Simulation summary

Q: What does HSE06, corrected for spin-orbit coupling give for double perovskite caesium sodium bismuth chloride?
A: The calculated electronic band gap is 3.74 eV.
Experiment gives it an optical gap of 3.1 eV (powder, diffuse reflectance).

Q: What does PBE0 give for mixed-valence perovskite AuCsCl3?
A: The calculated electronic band gap is 2.57 eV.

Q: What does vdW-DF2 give for Li2MoO3(TeO3) (space group P21/c)?
A: The calculated electronic band gap is 2.92 eV.

Task: estimate the PBE0 result for dipotassium peroxide (space group Cmce, #64).
Answer: calculated electronic band gap 4.74 eV

Task: estimate the CAM-B3LYP result for indium monoiodide (space group Cmcm, #63) (based on the r²SCAN-rVV10 crystal structure).
Answer: calculated electronic band gap 3.90 eV

Q: What does G₀W₀@HSE06 give for InSb2S4Cl (space group C2/m, #12) (based on the r²SCAN-rVV10 crystal structure)?
A: The calculated electronic band gap is 2.53 eV.
Measurements on InSb2S4Cl (C2/m) find a band gap of 1.8 eV (UV-vis diffuse reflectance).

Q: What does PBE+D3 give for barium manganese arsenide (space group I4/mmm, #139)?
A: The calculated electronic band gap is 0.00 eV.
As measured, it has a band gap of 0.86 eV (single crystal, infrared transmission).

Q: What does G₀W₀@r²SCAN, plus r²SCAN's shift by spin-orbit coupling give for LuCd4O10B3 (space group Cm, #8) (using the r²SCAN-relaxed structure)?
A: The calculated electronic band gap is 4.27 eV.

Task: estimate the QSGW result for bismuth tellurium chloride (space group P63mc, #186) (based on the r²SCAN-rVV10 crystal structure).
Answer: calculated electronic band gap 2.32 eV
As measured, it has a band gap of 0.7 eV (polar hexagonal layered, optical spectroscopy).

Task: estimate the PBE+D3 result for europium oxysulfate (space group C2/c, #15).
Answer: calculated electronic band gap 0.00 eV

Task: estimate the optB86b-vdW result for MnSO4 (space group Cmcm).
Answer: calculated electronic band gap 2.32 eV

Task: estimate the B3LYP result for CsCu2I3 (space group Cmcm) (remark: it relaxed far from the starting structure).
Answer: calculated electronic band gap 3.65 eV

Task: estimate the CAM-B3LYP result for chalcostibite copper antimony disulphide (space group Pnma, #62) (based on the r²SCAN-rVV10 crystal structure).
Answer: calculated electronic band gap 4.20 eV
Measurements on CuSbS2 (Pnma) find an optical gap of 1.5 eV (surface oxidised to antimony oxide, optical measurements).

Q: What does HSEsol give for silver(I) iodate (space group Pca21, #29)?
A: The calculated electronic band gap is 3.90 eV.
Experiment gives it a band gap of 3.4 eV (approximate value).

Task: estimate the PBEsol with its own U and V result for double perovskite Ba2MgWO6 (space group Fm-3m) (on the r2SCAN structure).
Answer: calculated electronic band gap 3.66 eV

Task: estimate the r²SCAN+D3 result for Ta2Tl4S11 (space group P-1, #2).
Answer: calculated electronic band gap 1.61 eV

Task: estimate the vdW-DF-cx result for antifluorite rubidium(I) oxide.
Answer: calculated electronic band gap 1.53 eV

Q: What does CAM-B3LYP give for rock-salt PbSe (space group Fm-3m) (on the r2SCAN+rVV10 structure)?
A: The calculated electronic band gap is 2.94 eV.
When it is measured, the band gap is 0.28 eV (direct).

Task: estimate the HSE06 result for SnF4 (space group I4/mmm).
Answer: calculated electronic band gap 5.73 eV

Task: estimate the r²SCAN+D4 result for tetraindium triselenide (space group Pnnm, #58).
Answer: calculated electronic band gap 0.54 eV
Experimentally, it has a band gap of 0.64 eV (orthorhombic, direct).

Q: What does MS2 give for CuSO4 (space group Pnma)?
A: The calculated electronic band gap is 1.43 eV.

Q: What does G₀W₀@r²SCAN give for tetraboron carbide (space group Cm, #8) (using the r²SCAN-relaxed structure)?
A: The calculated electronic band gap is 4.04 eV.
Experimentally, B4C (R-3m) has a band gap of 2.09 eV (boron carbide, exact stoichiometry not stated; later revised value).

Q: What does rVV10 give for 1:2 ordered perovskite barium magnesium tantalum oxide?
A: The calculated electronic band gap is 3.30 eV.

Q: What does DD-r²SCANH with spin-orbit coupling give for antifluorite disodium telluride (based on the r²SCAN-rVV10 crystal structure)?
A: The calculated electronic band gap is 3.66 eV.